{"compound": "rhombohedral Mg₄Pt₂Ag", "space_group": "R-3m, rhombohedral", "system": "(0001)-plane biaxial strain: -2.4%", "method": "HSE06", "calculated electronic band gap [eV]": 0.00}
{"compound": "tetragonal Nb₃Ni₄", "space_group": "I4/mmm, tetragonal", "system": "(110)-plane biaxial strain: -0.75%", "method": "PBEsol", "calculated electronic band gap [eV]": 0.00}
{"compound": "tetragonal Ba₂TiRuO₆", "space_group": "I4/mmm, tetragonal", "method": "GAM", "calculated electronic band gap [eV]": 0.00}
{"compound": "tetragonal Y₄CGa₂", "space_group": "I4/mmm, tetragonal", "method": "N12-SX", "calculated electronic band gap [eV]": 0.00}
{"compound": "monoclinic Ge₂SnSe₂Te₂", "space_group": "C2/m, monoclinic", "method": "mBEEF", "calculated electronic band gap [eV]": 0.00}
{"compound": "ε-Ti₂N", "system": "sheared by +3% between the [110] and [001] axes", "method": "r2SCAN", "calculated electronic band gap [eV]": 0.00}
{"compound": "KCaClBr2", "space_group": "Cmcm", "method": "HSE06", "calculated electronic band gap [eV]": 6.02}
{"compound": "tetragonal Pt₅Ni", "space_group": "P4/mmm, tetragonal", "system": "non-spin-polarized", "method": "r2SCAN", "calculated electronic band gap [eV]": 0.00}
{"compound": "Mg2Hg2ZnTe5", "space_group": "I-4m2", "system": "+1% biaxial strain in the (001) plane", "method": "PBEsol", "calculated electronic band gap [eV]": 0.51}
{"compound": "hexagonal Be₃N₂", "system": "(0001)-plane biaxial strain: +3%", "method": "optB88-vdW", "calculated electronic band gap [eV]": 3.68, "measured": "Be3N2 (Ia-3): band gap 3.8 eV (film, ellipsometry)"}
{"compound": "1T-NbS₂", "method": "GFN1-xTB (tight binding)", "calculated electronic band gap [eV]": 0.00, "measured": "NbS2 (phase not stated): band gap 0 eV (a metal, no gap)"}
{"compound": "tetragonal Be₄ZnS₅", "space_group": "I-4m2, tetragonal", "method": "HSE06", "calculated electronic band gap [eV]": 3.96}
{"compound": "Ag3HfF7", "space_group": "Cm", "system": "+2.4% uniaxial strain along [100]", "method": "DD-r2SCANH", "calculated electronic band gap [eV]": 5.10}
{"compound": "orthorhombic Na₂MnS₂", "space_group": "Ibam, orthorhombic", "method": "optB88-vdW", "remark": "not the ground state", "calculated electronic band gap [eV]": 0.34}
{"compound": "orthorhombic Zr₃Co₂Cu", "space_group": "Cmmm, orthorhombic", "method": "r2SCAN", "calculated electronic band gap [eV]": 0.00}
{"compound": "HfO2", "space_group": "Pca21", "system": "+2.25% shear strain between [010] and [001]", "method": "HSE06", "calculated electronic band gap [eV]": 6.07, "measured": "unstrained HfO2 (monoclinic, P21/c): band gap 5.7 eV"}